| Formula | Symmetry | Case | Method | Remark | Result | observed |
|---|---|---|---|---|---|---|
| titanium dioxide | Pnma | (001) facet, 18.1 Å slab | MACE-MPA-0 (machine-learned potential) | doubtful | γ_surf 0.83 J/m2 | TiO2 (rutile, P42/mnm): mean surface energy 2.2 J/m² (surface enthalpy) |
| SnGeCSi5 | P222 | - | rSCAN | - | density of states within about 0.4 eV of the Fermi energy 0.141 states/eV per atom | - |
| Ni4La2GeSi3 | P-4m2 | Ge_Si^0 (4-fold site), 30-atom supercell | r2SCAN | - | mean radial displacement of the defect's first coordination shell (positive outward) 0.054 Å; greatest distance moved by any host atom 0.056 Å | - |
| tungsten | - | Bi_W, 1/32 substitution | revTPSS | doubtful: it includes the strain energy of another functional's geometry | substitution energy 3.33 eV | - |
| In5PtZr | P4/mmm | C_i^0, 28-atom supercell | SOGGA | - | density of states within about 0.4 eV of the Fermi energy 0.420 states/eV per atom | - |
| Cu3SrGe2 | P63/mmc | - | rev-vdW-DF2 | - | density of states within about 0.4 eV of the Fermi energy 0.383 states/eV per atom | - |
| Cu3YSr2O6 | P4/mmm | - | r2SCAN | - | atomic volume 13.7 A^3/atom | - |
| Hf5S8Se2 | C2/m | - | HSE06+D3(BJ) | - | calculated band gap Eg 1.69 eV | HfS1.6Se0.4 (alloy, P-3m1): band gap 1.73 eV (300 K, optical absorption edge) |
| HgSbP | P3m1 | (11-20) facet, 9.6 Å slab | PBEsol+D3 | doubtful: the gap is so narrow that the bands may be crossed or inverted | calculated lowest direct bandgap 0.338 eV | - |
| Ti5Ge3 | P63/mcm | Pt_Ge, 1/12 substitution | r2SCAN | - | density of states within about 0.4 eV of the Fermi energy 0.731 states/eV per atom | - |
| Ni2Ga2Al | - | (11-20) film, about 8 Å thick (on the ordered crystal's own axes) | HISS | - | calculated band gap Eg 0.00 eV | - |
| Ti2CuTe4 | I41/amd | - | r2SCAN | - | density of states within about 0.4 eV of the Fermi energy 0.493 states/eV per atom; spin polarization near EF 69.98 %; largest local magnetic moment (spin contribution) 0.613 μ_B | - |